Calculated properties

## CePtSi (P-6m2)
r2SCAN results
maximum local magnetic moment: 0.82 Bohr magnetons
volume magnetization μ<sub>0M</sub>: 0.00 T
absolute value of the spin polarization at E<sub>F</sub>: 0.0 %
energy gain of the FM state over the most stable alternative spin configuration: -6.6 meV per magnetic atom

## Cs2CuO3 (C2/c)
r²SCAN+rVV10 results
maximum local magnetic moment: 0.92 Bohr magnetons
volume magnetization μ<sub>0M</sub>: 0.25 T

## Ca<sub>2</sub>FeTiO<sub>6</sub> (P-1)
r2SCAN results
maximum local magnetic moment: 3.06 Bohr magnetons
volume magnetization μ<sub>0M</sub>: 0.00 T
energy gain of the FM state over the most stable alternative spin configuration: -15 meV per magnetic atom

## Mg<sub>2</sub>VMoO<sub>6</sub> (R3)
r2SCAN results
maximum local magnetic moment: 1.40 Bohr magnetons
volume magnetization μ<sub>0M</sub>: 0.34 T
absolute value of the spin polarization at E<sub>F</sub>: 100 %
energy gain of the FM state over the most stable alternative spin configuration: 18 meV per magnetic atom

## CoMnFe2O6 (R3)
r²SCAN+U results
maximum local magnetic moment: 3.90 Bohr magnetons
volume magnetization μ<sub>0M</sub>: 0.00 T
energy gain of the FM state over the most stable alternative spin configuration: -112 meV per magnetic atom

## NaMnSbO<sub>3</sub> (P-1)
r²SCAN+U results
maximum local magnetic moment: 4.03 Bohr magnetons
energy gain of the FM state over the most stable alternative spin configuration: -4 meV per magnetic atom

## RbVWBr6 (P312)
r²SCAN+U+rVV10 results
remark: the magnetic order is undecided
maximum local magnetic moment: 2.60 Bohr magnetons
volume magnetization μ<sub>0M</sub>: 0.23 T
energy gain of the FM state over the most stable alternative spin configuration: 0.0 meV per magnetic atom

## Mn2TeI2 (Cc)
r2SCAN results
maximum local magnetic moment: 4.47 Bohr magnetons
volume magnetization μ<sub>0M</sub>: 0.00 T
energy gain of the FM state over the most stable alternative spin configuration: -63 meV per magnetic atom

## orthorhombic UBr3Cl (Imm2)
r²SCAN+rVV10 results
remark: the magnetic order is undecided
maximum local magnetic moment: 1.97 Bohr magnetons
volume magnetization μ<sub>0M</sub>: 0.16 T
energy gain of the FM state over the most stable alternative spin configuration: 0.0 meV per magnetic atom

## Ba<sub>3</sub>Ni<sub>4</sub>C<sub>16</sub> (Fmmm)
r²SCAN+rVV10 results
remark: the magnetic order is undecided
maximum local magnetic moment: 0.72 Bohr magnetons
volume magnetization μ<sub>0M</sub>: 0.06 T
absolute value of the spin polarization at E<sub>F</sub>: 32 %

## YMnOsO<sub>6</sub> (P312)
r²SCAN+U results
maximum local magnetic moment: 2.73 Bohr magnetons
volume magnetization μ<sub>0M</sub>: 0.00 T
energy gain of the FM state over the most stable alternative spin configuration: -6 meV per magnetic atom

## Al<sub>2</sub>VO<sub>3</sub>(OH)<sub>3</sub> (P2<sub>1</sub>2<sub>1</sub>2<sub>1</sub>)
r²SCAN+U+rVV10 results
remark: the magnetic order is undecided
maximum local magnetic moment: 1.53 Bohr magnetons
volume magnetization μ<sub>0M</sub>: 0.00 T
energy gain of the FM state over the most stable alternative spin configuration: -1 meV per magnetic atom

## Li<sub>4</sub>RuO<sub>5</sub> (I4/m)
r2SCAN results
maximum local magnetic moment: 0.92 Bohr magnetons
volume magnetization μ<sub>0M</sub>: 0.00 T
energy gain of the FM state over the most stable alternative spin configuration: -45 meV per magnetic atom

## Ca<sub>2</sub>BeIrO<sub>6</sub> (Pc)
r2SCAN results
maximum local magnetic moment: 1.03 Bohr magnetons
volume magnetization μ<sub>0M</sub>: 0.00 T
energy gain of the FM state over the most stable alternative spin configuration: -38.9 meV per magnetic atom

## vacancy-ordered double perovskite cesium hexachloromolybdate(IV)
PBE results
maximum local magnetic moment: 1.34 Bohr magnetons
volume magnetization μ<sub>0M</sub>: 0.08 T
absolute value of the spin polarization at E<sub>F</sub>: 100 %
energy gain of the FM state over the most stable alternative spin configuration: 19 meV per magnetic atom

## double perovskite Ba<sub>2</sub>NiOsO<sub>6</sub>
r2SCAN results
maximum local magnetic moment: 1.71 Bohr magnetons
volume magnetization μ<sub>0M</sub>: 0.36 T
absolute value of the spin polarization at E<sub>F</sub>: 100 %
lab value: ordered moment = 2.13 μB (for Ni, 5 K, neutron powder diffraction in 45 kOe); Ba2NiOsO6 (P-3m1): saturation moment per atom = 0.071 μB (powder, 5 K, SQUID isothermal magnetization)

## RbAgUS<sub>3</sub> (Cmcm)
r2SCAN results
maximum local magnetic moment: 1.95 Bohr magnetons
volume magnetization μ<sub>0M</sub>: 0.15 T

## MnTiBr<sub>4</sub> (P-3m1)
r²SCAN+U+rVV10 results
maximum local magnetic moment: 4.56 Bohr magnetons
volume magnetization μ<sub>0M</sub>: 0.00 T
energy gain of the FM state over the most stable alternative spin configuration: -10 meV per magnetic atom

## TlSrFe<sub>4</sub>O<sub>7</sub> (R3m)
r2SCAN results
maximum local magnetic moment: 3.56 Bohr magnetons
volume magnetization μ<sub>0M</sub>: 0.00 T
energy gain of the FM state over the most stable alternative spin configuration: -152 meV per magnetic atom

## Li<sub>3</sub>Mn(CN<sub>2</sub>)N (P4/nmm)
r²SCAN+rVV10 results
maximum local magnetic moment: 1.86 Bohr magnetons
volume magnetization μ<sub>0M</sub>: 0.29 T

## GdBi<sub>2</sub>O<sub>4</sub>Cl (P4/mmm)
PBE results
maximum local magnetic moment: 6.83 Bohr magnetons
volume magnetization μ<sub>0M</sub>: 0.00 T
energy gain of the FM state over the most stable alternative spin configuration: -1 meV per magnetic atom

## RbMn3O6 (Cmcm)
r2SCAN results
maximum local magnetic moment: 3.18 Bohr magnetons
volume magnetization μ<sub>0M</sub>: 0.00 T
energy gain of the FM state over the most stable alternative spin configuration: -41 meV per magnetic atom

## CrVBr4 (C2/c)
r²SCAN+U+rVV10 results
maximum local magnetic moment: 3.57 Bohr magnetons
volume magnetization μ<sub>0M</sub>: 0.00 T
energy gain of the FM state over the most stable alternative spin configuration: -13 meV per magnetic atom

## CuMn<sub>4</sub>Ge<sub>3</sub>O<sub>12</sub> (P1)
r2SCAN results
remark: the magnetic order is undecided
maximum local magnetic moment: 4.06 Bohr magnetons
volume magnetization μ<sub>0M</sub>: 0.16 T
absolute value of the spin polarization at E<sub>F</sub>: 6 %
energy gain of the FM state over the most stable alternative spin configuration: -59 meV per magnetic atom

## K<sub>2</sub>MnIO<sub>6</sub> (I4/mmm)
r2SCAN results
maximum local magnetic moment: 3.23 Bohr magnetons
volume magnetization μ<sub>0M</sub>: 0.38 T
energy gain of the FM state over the most stable alternative spin configuration: 8 meV per magnetic atom

## AgMnCl<sub>3</sub> (R3c)
r2SCAN results
maximum local magnetic moment: 4.41 Bohr magnetons
volume magnetization μ<sub>0M</sub>: 0.00 T
energy gain of the FM state over the most stable alternative spin configuration: -48 meV per magnetic atom

## Fe<sub>2</sub>CoRhIr<sub>2</sub> (P-3m1)
r2SCAN results
maximum local magnetic moment: 3.36 Bohr magnetons
volume magnetization μ<sub>0M</sub>: 1.73 T
absolute value of the spin polarization at E<sub>F</sub>: 70 %
energy gain of the FM state over the most stable alternative spin configuration: 21 meV per magnetic atom

## Li3CuNbO5 (P-1)
r2SCAN results
remark: the magnetic order is undecided
maximum local magnetic moment: 0.65 Bohr magnetons
volume magnetization μ<sub>0M</sub>: 0.00 T
energy gain of the FM state over the most stable alternative spin configuration: 0.0 meV per magnetic atom

## LiV2O2F (I4/mmm)
r²SCAN+rVV10 results
maximum local magnetic moment: 2.06 Bohr magnetons
volume magnetization μ<sub>0M</sub>: 0.00 T
energy gain of the FM state over the most stable alternative spin configuration: -375 meV per magnetic atom

## Na2AgFeF6 (Fm-3m)
r²SCAN+U results
maximum local magnetic moment: 4.04 Bohr magnetons
volume magnetization μ<sub>0M</sub>: 0.00 T
energy gain of the FM state over the most stable alternative spin configuration: -9.4 meV per magnetic atom

## RbMnO2 (C2/m)
r²SCAN+rVV10 results
maximum local magnetic moment: 3.24 Bohr magnetons
volume magnetization μ<sub>0M</sub>: 0.00 T
energy gain of the FM state over the most stable alternative spin configuration: -61 meV per magnetic atom

## GdCo<sub>2</sub>Be<sub>3</sub> (P6/mmm)
r2SCAN results
maximum local magnetic moment: 7.12 Bohr magnetons
volume magnetization μ<sub>0M</sub>: 0.00 T
absolute value of the spin polarization at E<sub>F</sub>: 0.0 %
energy gain of the FM state over the most stable alternative spin configuration: -21 meV per magnetic atom